DFT results

At the HSEsol level, In3SbS6 (P21/m) shows a volume of 23 Å³/atom.
At the r²SCAN+rVV10 level, CsIn₄As₃Se₂ (C2/c, monoclinic) shows a volume of 31 Å³/atom.
At the r²SCAN level, Ta2OsHg (P4/nmm) shows a volume of 18 Å³/atom.
According to r²SCAN, KTa₈B₂Te₈ (Cm, monoclinic) has a volume of 27 Å³/atom.
According to r²SCAN, NbV₃Re₄ (I4/mmm, tetragonal) has a volume of 14 Å³/atom.
According to r²SCAN+rVV10, Mg₂Tc(BF₄)₆ (R3̄, rhombohedral) has a volume of 12 Å³/atom.
At the r²SCAN+rVV10 level, β-silicon nitride shows a volume of 10 Å³/atom. As measured, it has a volume of 10.39 Å³/atom (200 K, diffraction).
According to r²SCAN, BaNb₂WO₆ (P6̄2m, hexagonal) has a volume of 15 Å³/atom.
According to r²SCAN, ZnSc₄N₃ (P6₃/mmc, hexagonal) has a volume of 14 Å³/atom.
At the r²SCAN level, Ag₇Au₈As (I4/mmm, tetragonal) shows a volume of 17 Å³/atom.
At the r²SCAN level, TaMo₂N (P4/nmm, tetragonal) shows a volume of 13 Å³/atom.
According to r²SCAN, TiNi₁₂Zn₃ (Im3̄m, cubic) has a volume of 11 Å³/atom.
According to r²SCANh, In₁₂Ga₁₁Sn₂P₂₃ (Pmm2, orthorhombic) has a volume of 23 Å³/atom.
According to GGA-PBEsol, CsSc₃O₅ (Pmmm, orthorhombic) has a volume of 14 Å³/atom.
According to r²SCAN, MgGa2GeO6 (R3) has a volume of 10 Å³/atom.
At the r²SCAN+U level, manganese chromite (MnCr₂O₄) (Fd3̄m, cubic) shows a volume of 11 Å³/atom. In experiments on it, the volume is 10.72 Å³/atom (diffraction).